Computed values

| formula | symmetry | case | functional | remark | result | experiment |
|---|---|---|---|---|---|---|
| fluorite-type PtSn2 | Fm-3m | (111) surface, 15.1 Å film | LDA | - | work function Φ 4.32 eV | - |
| α-cristobalite GaPO$_{4}$ | - | - | MACE-MPA-0 (machine-learned potential) | - | atomic volume 15.5 Å³ per atom | volume = 13.89 Å³/atom (diffraction) |
| ZnS | - | (10-10) film, about 10 Å thick, with O for the outermost S | HSE06@PBE | - | calculated min. direct gap 2.749 eV | - |
| AlYO$_{3}$ | R32, No. 155 | Zn substituting for Al (Zn$_\text{Al}$), 1 of 8 replaced | PBE+U | - | total spin moment per cell 0.998 μB; maximum local spin moment 0.091 μB | - |
| ordered Mg$_{0.25}$Cd$_{0.25}$Zn$_{0.5}$S | P3m1, No. 156 | - | PET-OMat-S (machine-learned potential) | - | G$_{VRH}$ 22.82 GPa; VRH Young's modulus 60.72 GPa; single-crystal elastic constant C11 89.78 GPa; single-crystal elastic constant C12 44.86 GPa; single-crystal elastic constant C13 39.08 GPa; single-crystal elastic constant C33 112.8 GPa | - |
| LaBa$_{2}$SbO$_{6}$ | R$\bar{3}$, No. 148 | N substituting for O (N$_\text{O}$), 1 of 24 replaced | B3LYP | - | calculated energy gap between occupied and unoccupied states 2.687 eV; total spin moment per cell 1 μB; maximum local spin moment 0.568 μB | - |
| Hf$_{2}$SnSe$_{6}$ | - | 2D form | PBE | - | formation energy from the elements -1.00 eV per atom | - |
| Mo2S3Se | P3m1 | neutral Se-on-Mo antisite (next to 3 S and 3 Se), 24-atom cell, from the pure elements | LDA | doubtful: it includes the strain energy of another functional's geometry | formation energy 5.81 eV | - |
| alpha-PbO2-type GeO2 | Pbcn | N substituting for O, 1 in 16 | LDA | doubtful: it includes the strain energy of another functional's geometry | substitution energy 4.45 eV | - |
| LiSbTe2 | P-421m | (100) surface, 14.6 Å film | r2SCAN | doubtful: it includes the strain energy of another functional's geometry | surface energy γ 0.15 J/m2 | - |
| ordered Ge$_{0.25}$Sn$_{0.25}$Si$_{0.5}$O$_{2}$ | P3, No. 143 | - | rigid-ion Morse (force field) | - | atomic volume 19.1 Å³ per atom | - |
| Ir | - | neutral vacancy (V$_\text{Ir}$), 27-atom supercell, elemental reference states | PET-OMAD-S (machine-learned potential) | - | formation energy 2.20 eV | Ir (Fm-3m): vacancy formation energy = 1.97 eV |
| Na$_{9}$Sb$_{2}$P | Immm, No. 71 | - | PET-MAD-S 1.6 (machine-learned potential) | - | formation energy from the elements -0.51 eV per atom | - |
| C | - | substitutional Si dopant (Si$_\text{C}$) in a sheet, 1 of 32 replaced | RPBE | doubtful | E$_{vac}$ − E$_{CBM}$ 4.04 eV | - |
| ScInAl2N4 | R-3m | (11-20) surface, 4.6 Å film | LAK | - | work function Φ 4.60 eV | - |
| ordered CdSn$_{0.5}$Ge$_{0.5}$O$_{3}$ | R3, No. 146 | - | PBEsol | - | unit-cell parameter a 5.407 angstrom; c-axis lattice parameter 13.45 angstrom; crystal density 7.492 g cm⁻³; mean nearest-neighbour distance 1.984 angstrom; average distance between Cd and its 3 nearest neighbours 2.183 angstrom | - |
| Ge2 S1 Se1 Zr2 | P4mm, No. 99 | point defect V$_{Se}^{0}$, supercell of 24 atoms | LDA | doubtful | average DOS within approximately ±0.4 eV of the Fermi level 0.265 states/eV per atom | - |
| ordered MgSn$_{0.5}$Si$_{0.5}$N$_{2}$ | C2, No. 5 | Al substituting for Si (Al$_\text{Si}$), 1 of 4 replaced | PBEsol | - | unit-cell parameter a 10.11 angstrom; cell length b 4.717 angstrom; c-axis lattice parameter 9.379 angstrom; average nearest-neighbor distance at the 4-coordinate dopant site 1.889 angstrom; per-atom volume change ΔV/V$_{0}$ 1.371 % | - |
| ordered Hg$_{0.5}$Zn$_{0.5}$Te | P3m1, No. 156 | (11$\bar{2}$0) surface plane, film 4.5 angstroms in thickness | PBEsol | - | calculated electronic band gap 2.02 eV | - |
| In$_{6}$SbP$_{3}$As$_{2}$ | P3m1, No. 156 | - | PET-OMAD-S+D3(BJ) (machine-learned potential) | doubtful: the cell and its end members may not have kept one structure | mixing enthalpy with respect to P3m1 In$_{3}$P$_{2}$As and P3m1 In$_{3}$Sb$_{2}$As 15.44 meV per atom | - |
| Cs2ClI | R-3m | neutral Cs vacancy, 28-atom cell | LDA | - | average displacement of first-nearest-neighbor atoms away from the defect site 0.286 angstrom; max. displacement of host atoms 0.334 angstrom | - |
| CuPt-ordered In$_{0.5}$Ga$_{0.5}$P | R3m, No. 160 | (11$\bar{2}$0) surface plane, film 6.0 angstroms in thickness | r2SCAN | - | mean nearest-neighbour distance 2.385 angstrom; separation of the film's two opposite outermost atomic planes 4.605 angstrom; min. internuclear distance 2.317 angstrom | - |
| ordered In$_{0.5}$Al$_{0.5}$P$_{0.5}$Sb$_{0.5}$ | R3m, No. 160 | - | r2SCAN | - | calculated electronic band gap 0.51 eV | - |
| Zr$_{2}$CN | Pmmm, No. 47 | S substituting for N (S$_\text{N}$), +3% biaxial strain in the (100) plane (cubic {110}), 1 in 8 substituted | SevenNet-l3i5 (machine-learned potential) | - | substitution energy 0.86 eV | - |
| SbI3 | P-31m | neutral I vacancy, 24-atom cell, I-rich | LDA | doubtful: it includes the strain energy of another functional's geometry | formation energy 2.25 eV | - |
| Sb$_{2}$OS$_{2}$ | C2/m, No. 12 | - | rev-vdW-DF2 | doubtful | effective mass of electrons 0.37 mₑ | - |
| W$_{3}$Ge$_{2}$Si$_{4}$ | Fmm2, No. 42 | - | PET-OMat-S (machine-learned potential) | - | G$_{VRH}$ 144.2 GPa; VRH Young's modulus 348.1 GPa; VRH Poisson's ratio 0.207; v$_{L}$ (polycrystal) 6.099 km/s; S-wave velocity of the polycrystalline material 3.708 km/s; Debye temperature from elastic constants 503.2 K | - |
| KMg3ZnAsO3 | Amm2 | - | PBE | - | unit-cell parameter a 4.297 angstrom; cell length b 6.625 angstrom; c-axis lattice parameter 11.24 angstrom | - |
| bulk Janus 3R-MoSSe | - | 2D form, 2 ML | PBE+D3(BJ) | - | calculated min. direct gap 1.136 eV | - |
| GaBSb2 | R3m | (11-20) surface, 4.0 Å film | PBEsol | - | mean nearest-neighbour distance 2.298 angstrom; separation of the film's two opposite outermost atomic planes 2.942 angstrom; min. internuclear distance 2.180 angstrom | - |
| SnTiSe$_{4}$ | P2/m, No. 10 | - | r2SCAN | doubtful: it includes the strain energy of another functional's geometry | formation energy from the elements -0.78 eV per atom | - |
| wurtzite SiC | - | (11$\bar{2}$0) surface plane, d$_{slab}$ = 12.3 Å, hydrogen termination | PBE | - | E$_{vac}$ − E$_{CBM}$ 2.33 eV | - |